- InSiGe₂C₃N (space group Pm): HISS+SOC theoretical band-gap energy 3.40 eV
- SnS (space group P63mc): DFT-r2SCAN theoretical band-gap energy 1.06 eV; vs measured: SnS (Pnma): band gap 1.01 eV (powder, diffuse reflectance spectroscopy)
- Pt₁₀SeS₇ (space group P1): HSEsol theoretical band-gap energy 0.00 eV
- Fe6IrSi (space group R-3m): HSE12 theoretical band-gap energy 0.00 eV
- InGa₃Al₂As₂Sb₄ (space group P1), under uniaxial strain of +2% in the [010] direction: DFT-HSE06 theoretical band-gap energy 0.90 eV
- ZrCoGa5 (space group P4/mmm), on the lattice of LuCoGa5: optB88-vdW theoretical band-gap energy 0.00 eV
- C₁₀H₆B₂F₄N₄ (space group C2/m): GW (G0W0@r²SCAN) theoretical band-gap energy 6.68 eV
- Sr₂SOCl₂ (space group C2): HSE06+D3 theoretical band-gap energy 3.55 eV
- Mo₂As₂P (space group Imm2), Imm2 atomic arrangement with 30% mixed pairs: HISS theoretical band-gap energy 0.00 eV
- LiGe2As3 (space group Imm2): DFT-HSE06 (remark: doubtful) theoretical band-gap energy 0.37 eV
- Mg₃Hg₄Se₂Te₅ (space group R3m), under uniaxial strain of -0.8% in the [0001] direction: DFT (LDA) theoretical band-gap energy 0.00 eV
- Pb₂ZnWO₆ (space group I4/m): OFR2 theoretical band-gap energy 2.47 eV
- RbLiCoSe₂ (space group I4̄m2), fixed RbLiCdSe₂ cell: PBEsol+SOC theoretical band-gap energy 0.00 eV
- Ta₂Sn₂S₇Se (space group P3m1), at a pressure of 1 GPa: HSE06+D3(BJ) theoretical band-gap energy 0.00 eV
- HfCo₃B₂ (space group P6/mmm), fixed VCo₃B₂ cell: DFT-HSE06 theoretical band-gap energy 0.00 eV
- CO₂ (space group Fm3̄m): N12-SX theoretical band-gap energy 0.00 eV
- CuCNSe (space group P6₃mc), fixed CuCNS cell: DFT-HSE06 theoretical band-gap energy 2.65 eV
- Pd₂AuAgSn₄ (space group P3̄m1), uniaxially strained by +1.5% along [0001], zero transverse strain: HSE12 theoretical band-gap energy 0.00 eV
- CTe₂ (space group Cmce), at a pressure of 0.5 GPa: HSE06+D3 theoretical band-gap energy 1.00 eV
- stannite Cu₂ZnGeSe₄, at a pressure of 2 GPa: MS2 (remark: doubtful: the gap is so narrow that the bands may be crossed or inverted) theoretical band-gap energy 0.11 eV; vs measured: Cu2ZnGeSe4 (tetragonal) at ambient pressure: band gap 1.63 eV
- Na₃TaF₈ (space group C2/c), at a pressure of 4 GPa: evGW0@PBEsol theoretical band-gap energy 10.15 eV
- CuPt₂NiAl₄ (space group Cmmm): DFT-PBEsol theoretical band-gap energy 0.00 eV
- HfNi₆Zn (space group P6̄m2): DFT-PBEsol theoretical band-gap energy 0.00 eV
- LiMgPtBi (space group F4̄3m), fixed LiMgPtSb cell: WC theoretical band-gap energy 0.00 eV
- NiAgPd₂In₂ (space group P3m1): HSEsol theoretical band-gap energy 0.00 eV
- KNbO₃ (space group P4mm), (110) biaxial strain, ε∥ = +2%, ε⊥ = 0: DFT-HSE06 theoretical band-gap energy 2.88 eV
- MoFeCoGe (space group F4̄3m): DFT-PBEsol theoretical band-gap energy 0.00 eV
- ZrV₂C (space group Cmcm): PBEsol+DMFT theoretical band-gap energy 0.00 eV
- InGaSSe (space group R3m), -0.8% (0001) biaxial strain: evGW@r²SCAN theoretical band-gap energy 2.09 eV
- C14H16Cl2N2O6 (space group P-1), at 1.5 GPa: optPBE-vdW theoretical band-gap energy 1.43 eV
- Zr₃AlN (space group Cmcm), uniaxially strained by +3% along [010], zero transverse strain: DFT-HSE06 theoretical band-gap energy 0.00 eV
- C11H17NO3 (space group P1): DFT (LDA) theoretical band-gap energy 4.12 eV